First-principles data

PBEsol gives In3Ga2AlSb6 in Cm a V/N of 31.6 Å³/atom.
PBE+D3(BJ) predicts that ordered SnS1.25Se0.75 in Cm has a V/N of 23.7 Å³/atom.
PBEsol gives rock-salt lanthanum phosphide a V/N of 26.6 Å³/atom. Experimentally, it has a volume of 27.34 Å³/atom (diffraction).
PBE gives Al3MnDy8 in P63mc a V/N of 25.8 Å³/atom.
PBE predicts that Mo4Ta3 in C2/m has a V/N of 16.7 Å³/atom.
LDA gives Ge4SSe3 in Pm a V/N of 21.1 Å³/atom.
PBE+D3(BJ) gives bcc potassium a V/N of 68.7 Å³/atom. As measured, it has a volume of 75.62 Å³/atom (diffraction).
PET-MAD-S 1.6 (machine-learned potential) gives GeSi2N4 in P21/m (+0.8% biaxial strain in the (001) plane) a V/N of 11.1 Å³/atom.
PBE predicts that Sn5S2Se3 in C2/m has a V/N of 27.2 Å³/atom.
PET-OMat-S (machine-learned potential) predicts that GaPdLiF6 in P-31c (-1% biaxial strain in the (0001) plane) has a V/N of 11.8 Å³/atom.
WC gives Li2LuCl5 in I4/m a V/N of 22.6 Å³/atom.
RPBE gives delta-titanium nitride a V/N of 9.8 Å³/atom. Experiment gives it a volume of 9.49 Å³/atom (diffraction).
PET-OMat-S (machine-learned potential) predicts that TlScSe2 in R-3m has a V/N of 26.6 Å³/atom.
PBEsol predicts that Ni3PtGe4 in Pm has a V/N of 13.9 Å³/atom.
PBEsol predicts that Ga7AlP6Sb2 in Pm has a V/N of 22.1 Å³/atom.
PBE+D3 predicts that AlB3P4 in P-6m2 has a V/N of 18.6 Å³/atom.
rigid-ion Morse (force field) predicts that ordered Mg0.25Zn0.75O in I-42m (+1.5% biaxial strain in the (100) plane) has a V/N of 11.8 Å³/atom.
optB88-vdW predicts that ordered Ta0.2Nb0.8C in C2/m has a V/N of 11.4 Å³/atom.
r2SCAN predicts that yttrium bromide (YBr3) in Pm-3m has a V/N of 43.0 Å³/atom.
PBEsol predicts that Pb3Zn in P63/mmc has a V/N of 26.8 Å³/atom.
MACE-MPA-0 (machine-learned potential) gives VTaO4 in I-4m2 (-3% biaxial strain in the (110) plane) a V/N of 12.5 Å³/atom.
PBEsol gives ordered NbWAs1.5P2.5 in Cm (+2% uniaxial strain along [010]) a V/N of 16.0 Å³/atom.
r2SCAN gives hexagonal close-packed silver a V/N of 17.4 Å³/atom. In the lab, it shows a volume of 17.81 Å³/atom (diffraction).
SevenNet-l3i5 (machine-learned potential) predicts that AgNi in R-3m (+3% biaxial strain in the (11-20) plane) has a V/N of 15.2 Å³/atom.
LDA predicts that Au3AgO2 in R-3m has a V/N of 16.5 Å³/atom.
PBEsol gives Ti2ZrBa3O9 in P4mm a V/N of 13.3 Å³/atom.
PBEsol predicts that NiCo2Fe3 in Cmmm (-3% uniaxial strain along [100]) has a V/N of 10.9 Å³/atom.
PBE gives MgCaSrBaSi2O8 in P3m1 (-3% uniaxial strain along [0001]) a V/N of 13.0 Å³/atom.
MACE-MPA-0+D3(BJ) (machine-learned potential) gives alpha-bismuth selenide a V/N of 28.3 Å³/atom. When it is measured, the volume is 28.38 Å³/atom (diffraction).
PBE predicts that rock-salt hafnium nitride has a V/N of 11.8 Å³/atom. When HfN (Fm-3m) is measured, the volume is 11.53 Å³/atom (diffraction).
PET-OMat-S (machine-learned potential) predicts that ordered Cd0.5Hg0.5Te in R3m has a V/N of 36.7 Å³/atom.
rSCAN predicts that AlB2 in P6/mmm has a V/N of 8.4 Å³/atom.